Computed values

Compound; Symmetry; System; Method; Atomic volume [Å^3/atom]; experiment
monoclinic K4LiCuAsBi; #8; -; r2SCAN meta-GGA; 32; -
trigonal LuZrSbO6; #149; -; SevenNet-l3i5 (machine-learned potential); 13; -
orthorhombic Rb2SiSb2; #72; -0.5% isotropic strain within the (010) plane; SOGGA; 37; -
tetragonal Ba3Lu2S6; #139; -; MACE-MPA-0 (machine-learned potential); 30; -
tetragonal Hf3Ge2; #127; -; optB88-vdW; 19; -
ErMnO3; P63cm; -; PBE+U; 13; volume = 12.32 Å³/atom (293 K, diffraction)
trigonal Hg3ZnS2Se2; #156; -0.5% [1-100] uniaxial strain; PET-MAD-S 1.6 (machine-learned potential); 26; -
rhombohedral CdIn2SiO6; #146; 65% unlike-species pairs, R3 ordering; HSE06 hybrid DFT; 11; -
TaNbCo3Al3; P4mm; +1% biaxial strain in the (001) plane; r2SCAN meta-GGA; 14; -
tetragonal SrO2 (strontium dioxide); #139; +1% [100] uniaxial strain; r²SCAN+SOC; 14; unstrained SrO2 (I4/mmm): volume = 13.76 Å³/atom (diffraction)
orthorhombic NbCo; #51; -; r2SCAN meta-GGA; 14; -
Ni3Cu2; R-3m; -; GGA-PBEsol; 11; -
BaCuPS4; I-4; -; PBEsol+D3(BJ); 24; -
tetragonal IrPtNi2Al4; #107; +3% [110] uniaxial strain; r2SCAN meta-GGA; 13; -
trigonal Ta3Co7FeAl; #156; -; EAM (force field); 13; -
GaAl6NAs6; Cm; -1.2% uniaxial strain along [100]; r2SCAN meta-GGA; 20; -
trigonal LaTiNbO6; #163; -; HSE06 hybrid DFT; 13; -
C15 ScNi2; -; -; optPBE-vdW; 14; volume = 13.72 Å³/atom (diffraction)
CsSrH3; Pm-3m; +1% uniaxial strain along [001]; r2SCAN meta-GGA; 23; -
Ca2Ni6GaC; R-3m; -; GGA-PBEsol; 14; -
lacunar spinel V4GaS8; #216; +1.5% isotropic strain within the (001) plane; r2SCAN meta-GGA; 18; unstrained V4GaS8 (F-43m): volume = 17.34 Å³/atom (diffraction)
D022 tantalum trialuminide; -; -; MACE-MPA-0 (machine-learned potential); 15; volume = 15.75 Å³/atom (293 K, diffraction)
cubic HfZrCo4; #216; -; HSE06 hybrid DFT; 13; -
SrPdP6; C2/m; -; sX-LDA; 20; -